Simulation summary

Compound, Symmetry, System, Method, Remark, Result, experimental value
CdIn2SiAs4, "I-42m, #121", "neutral antisite Cd on the In sublattice, 32-atom cell, from the pure elements", DFT (r2SCAN), -, defect formation energy 1.01 eV, -
Ta5WC6, "C2/m, #12", "N at the C position (next to 4 Ta and 2 W), 1 in 18", DFT-PBEsol, -, density of states within about 0.4 eV of the Fermi level 0.349 states/eV per atom, -
MoRuAl, I4mm, "Zn substituting for Al, 1 in 9", DFT (r2SCAN), -, density of states within about 0.4 eV of the Fermi level 0.505 states/eV per atom, -
Ga3As2Sb, P31m, "Ge substituting for As (site 2 of 2), 1 in 12", SCAN+rVV10, -, calculated gap between filled and empty levels 0.000 eV, -
Co3PdNi3, I4mm, "(100) surface, 6.3 Å film", EAM (force field), -, surface energy 2.06 J/m2, -
Rh3Ga2Al2, R-3m, "(0001) surface, 6.7 Å film", DFT-PBEsol, -, work function 4.59 eV, -
Hf3S2SeTe3, "R3, #146", "sheet, 1 layer", optB88-vdW, doubtful, ionization energy 4.86 eV, -
Ti2Rh, "I4/mmm, #139", "(110) surface plane, 8.6 Å film", r2SCAN+D3(BJ)-ATM, -, density of states within about 0.2 eV of the Fermi level 1.068 states/eV per atom, -
Pt2Si3, "P63/mmc, #194", "(10-10) surface plane, 13.5 Å film", DFT (LDA), -, work function 5.16 eV, -
ordered Sn0.5Ge0.5Te, "Pm, #6", "Pb at the Ge position (site 2 of 2), 1 in 8", HSEsol+SOC, -, calculated widest gap near the Fermi level 0.456 eV; calculated gap between filled and empty levels 0.456 eV, -
CaAu2Ge2, I4/mmm, "neutral H interstitial, 25-atom cell, from the pure elements", PET-OMAD-S (machine-learned potential), -, defect formation energy 0.50 eV, -
Ta7Mo, -, "(100) film, about 9 Å thick ({110} on the underlying cubic axes), with W for the outermost Mo", SG4, -, density of states within about 0.2 eV of the Fermi level 1.143 states/eV per atom, -
MnIr2Al4, R-3m, "(0001) surface, 20.1 Å film", hybrid DFT (HSE06), -, work function 3.87 eV, -
LaCr2P2, "I4/mmm, #139", -, PET-OMat-S (machine-learned potential), -, shear modulus (Hill average) 54.24 GPa; Young's modulus (Hill average) 133.0 GPa; elastic constant C11 144.9 GPa; elastic constant C12 56.95 GPa; elastic constant C13 54.37 GPa; elastic constant C33 112.3 GPa, -
ordered Zr0.5Ti0.5O2, "Pmma, #51", -, DFT (r2SCAN), -, energy of formation -3.44 eV/atom, "ZrTiO4 (orthorhombic alpha-PbO2 type, disordered, Pbcn): formation enthalpy = -2015 kJ/mol (powder, 298 K, oxide-melt solution calorimetry with tabulated oxide enthalpies)"
PdAu2Ag5, "Pbam, #55", "neutral vacancy on the Au sublattice, 32-atom cell, from the pure elements", PET-MAD-S 1.6 (machine-learned potential), -, defect formation energy 1.18 eV, -
KRuO3, P21/c, "(010) surface, 8.2 Å film", BEEF-vdW, doubtful: it includes the strain energy of another functional's geometry, surface energy 0.39 J/m2, -
MnFeS3, P21/m, "(010) surface, 8.1 Å film", HSEsol, doubtful: this k-mesh is coarse for a metal, work function 5.63 eV, -
Ca2MnI6, R-3, "sheet, 2 layers", DFT (LDA), -, electron affinity 4.52 eV, -
KMnF2Cl2, C2/m, "neutral K vacancy, 24-atom cell", hybrid DFT (HSE06), not the ground state, net spin moment of the cell 15 μB; largest spin moment on one atom 3.693 μB, -
Nb2W6Mo3, "C2/m, #12", "(100) surface plane, 14.2 Å film", hybrid DFT (HSE06), -, calculated band gap 0.00 eV, -
hexagonal GaP, -, "Se at the Ga position, 4.17% Se", mBEEF, -, net spin moment of the cell 1 μB; largest spin moment on one atom 0.223 μB, -
Al2BP2As, "I-4m2, #119", "(100) surface plane, 7.3 Å film", DFT-PBEsol, -, electron affinity 4.79 eV, -
Ir3Ni5Si8, "Cm, #8", "Ru at the Ir position (6-fold site), 1 in 6", hybrid DFT (HSE06), -, substitution energy 0.27 eV, -
AlB2-type TbB2, -, -, DFT-PBEsol, -, lattice constant a 3.218 Å; lattice constant c 3.816 Å; density 8.762 g/cm³; mean distance to the nearest neighbour 2.126 Å; shortest distance between two atoms 1.858 Å, "a = 3.296, c = 3.889 Å (diffraction), density = 8.34 g/cm³ (hexagonal, theoretical density)"
LaNiO3, "C2/c, #15", "(010) surface plane, 5.4 Å film", hybrid DFT (HSE06), -, net moment 0.20 μB/atom, -
Y3Sc7, "C2/m, #12", "(010) surface plane, 9.4 Å film", DFT-PBEsol, -, density of states within about 0.2 eV of the Fermi level 2.426 states/eV per atom, -
K2SiAsP, "Ima2, #46", -, MACE-MPA-0+D3(BJ) (machine-learned potential), -, shear modulus (Hill average) 10.64 GPa; Young's modulus (Hill average) 28.74 GPa; highest zone-centre vibration of the computed cell 419.4 cm⁻¹; energy of mixing from K2SiP2 and K2SiAs2 in the Ibam structure 6.301 meV/atom; Poisson's ratio (Hill average) 0.351; longitudinal speed of sound in a polycrystal 4.240 km/s, -
YAlN2, "Pna21, #33", "(010) surface plane, 10.5 Å film", optB88-vdW, -, electron affinity 2.13 eV, -
Ti2FeCoSb2, "I-42d, #122", "neutral antisite Fe on the Co sublattice, 24-atom cell, from the pure elements", rev-vdW-DF2, doubtful: it includes the strain energy of another functional's geometry, defect formation energy 0.85 eV, -
TlInSe, "C2/m, #12", "(100) surface plane, 21.6 Å film", DFT-PBEsol, -, density of states within about 0.2 eV of the Fermi level 0.173 states/eV per atom, -
CsHgInCl6, "P312, #149", "(11-20) surface plane, 10.1 Å film", DFT-PBEsol, -, surface energy 0.12 J/m2, -